Calculations on MgNbRuAl (space group F-43m) with PET-OMat-S (machine-learned potential) yield a formation energy from the elements of -0.3 eV/atom.
With HSE06+D3, we obtain for H₄Si (space group I4̄3m) (P = 1 GPa) a theoretical band gap of 7.8 eV.
With r2SCAN, we obtain for Heusler InNi₂U a density of states within about 0.2 eV of the Fermi energy of 1.406 states/eV per atom and an average v_F of 1.956 10⁵ m/s.
With r2SCAN, we obtain for Hf3Fe2Ni (space group P4/mmm) a cell volume per atom of 15 Å3/atom.
Calculations on CuPbSbTe₃ (space group P2₁/m) with HSE06 yield a theoretical density of 7.086 g cm⁻³, a ⟨d_NN⟩ of 2.833 Å, an a of 9.083 Å, a b-axis lattice constant of 4.283 Å, a cell parameter along the c axis of 9.531 Å and a conventional unit-cell parameter β of 101.5 deg.
With DD-PBE0, we obtain for HgMg₂Se₄Zn (space group Cm) a theoretical direct band gap of 1.941 eV.
Calculations on Ge₄PdPt₃Zr₄ (space group Pm) with PBEsol yield a formation energy from the elements of -1.0 eV/atom.
In experiments on Fe3O4 (Fd-3m) at ambient pressure, the volume is 10.50 Å³/atom (diffraction). Calculations on Fe₃O₄ (space group Cmcm) (P = 10 GPa) with PET-OMat-S (machine-learned potential) (remark: not the ground state) yield a cell volume per atom of 10 Å3/atom.
Calculations on CoNiSi₂V₂ (space group P4̄m2) ((001) plane strained biaxially by +1%, remaining dimensions unchanged) with optB88-vdW (remark: doubtful) yield a spin polarization P close to the Fermi level of 45.45 %.
With SevenNet-0 (machine-learned potential), we obtain for NSc₃ (space group R3̄c) (-1% (101̄0) biaxial strain) a cell volume per atom of 18 Å3/atom.
With PBEsol, we obtain for ordered Hf₀.₅Ti₀.₅O₂ (space group P4̄m2) (using the HfSnO₄ cell parameters) a harmonic average of the effective mass of holes over crystal directions of 1.515 m₀.
Calculations on Br₃Cl₄Cs₄ISr₂ (space group Amm2) with HSE06 yield a theoretical direct band gap of 5.279 eV and a median optical excitation energy of 10.19 eV.